Simulation summary

Q: What does TASK give for In4GaP5 (space group I-4)?
A: The computed smallest direct gap is 1.928 eV.
In experiments on Ga0.2In0.8P (alloy, F-43m), the band gap is 1.54 eV (single crystal, 300 K, direct, absorption).

Q: What does HSE06 give for triclinic SnPbGe2Si8 (space group P1)?
A: The computed smallest direct gap is 1.012 eV.

Q: What does r2SCAN give for Rb4SiCN4 (space group C2/m) (on the lattice of K4SiCN4)?
A: The computed smallest direct gap is 1.852 eV.

Task: estimate the HSE06 result for trigonal Al3AsSb2 (space group P3m1).
Answer: computed smallest direct gap 1.102 eV

Q: What does rev-vdW-DF2 give for CdI2-type hafnium disulfide ([1-100], [11-20] shear strain component = +2.4%)?
A: The computed smallest direct gap is 1.826 eV.

Task: estimate the GW (G0W0 from r2SCAN) result for LaYCu2O4 (space group P-3m1).
Answer: computed smallest direct gap 3.679 eV

Task: estimate the mBJ result for α-beryllium oxide (under 2 GPa pressure).
Answer: computed smallest direct gap 9.706 eV
In experiments on BeO (wurtzite, P63mc) at ambient pressure, the band gap is 10.6 eV.

Q: What does HSE06+D3(BJ) give for AlSbSiS (space group P3m1)?
A: The computed smallest direct gap is 1.583 eV.

Q: What does HSE06 give for monoclinic AgBi3O6 (space group P2/m)?
A: The computed smallest direct gap is 1.694 eV.

Q: What does HSE06 give for rhombohedral Ba2LaTaO6 (space group R-3) (-2.4% biaxial strain parallel to (10-10))?
A: The computed smallest direct gap is 5.298 eV, the energy relative to the unstrained cell is 10.01 meV/atom and the mean in-plane stress, positive in tension is -4.610 GPa.

Q: What does r2SCAN give for monoclinic Sr6SeTe5 (space group C2/m)?
A: The computed smallest direct gap is 2.741 eV.

Q: What does DSH give for tetragonal sodium cadmium phosphate (space group I-4)?
A: The computed smallest direct gap is 8.185 eV.

Task: estimate the LDA result for K2Na2MgZn3P4 (space group Fmm2) (+2% uniaxial strain along [100]).
Answer: computed smallest direct gap 0.945 eV

Q: What does HSE06 give for c-boron nitride (+2% axial strain in the [001] direction)?
A: The computed smallest direct gap is 10.32 eV.
As measured, BN (hexagonal (layered), P63/mmc) has a smallest direct gap of 6.42 eV (film, 300 K, photocurrent excitation spectroscopy).

Q: What does HSE06+D3 give for HfAs2O6F2 (space group P-3m1) (on the lattice of HfP2O6F2) (remark: doubtful: two programs disagree under rVV10)?
A: The computed smallest direct gap is 6.225 eV.

Q: What does DSH give for oxide argyrodite Li6PO5Br?
A: The computed smallest direct gap is 9.163 eV.

Task: estimate the RS-DDH result for α-quartz silica (space group P3221).
Answer: computed smallest direct gap 10.45 eV
In experiments on SiO2 (P42/mnm), the optical gap is 8.75 eV (single crystal, 290 K, optical absorption threshold).

Task: estimate the HSE06 result for trigonal CdPbSnSe3 (space group P3m1).
Answer: computed smallest direct gap 0.639 eV

Q: What does PBEsol give for orthorhombic germanium ditelluride (space group Fdd2) (+1.5% biaxial strain parallel to (001))?
A: The computed smallest direct gap is 0.491 eV.

Q: What does evGW0@PBEsol give for monoclinic CaGeS2 (space group Pm) (using the CaGeSe2 cell parameters)?
A: The computed smallest direct gap is 1.381 eV.

Q: What does DD-r2SCANH give for orthorhombic sodium carbide (space group Immm)?
A: The computed smallest direct gap is 6.677 eV.

Task: estimate the HSE06 result for BaHfP2O8 (space group P-3m1).
Answer: computed smallest direct gap 6.434 eV

Task: estimate the PBEsol result for monoclinic CdBr3 (space group C2).
Answer: computed smallest direct gap 2.368 eV

Task: estimate the r2SCANh result for FrRbAg2Te2 (space group P-3m1) (on the lattice of FrKAg2Te2).
Answer: computed smallest direct gap 1.469 eV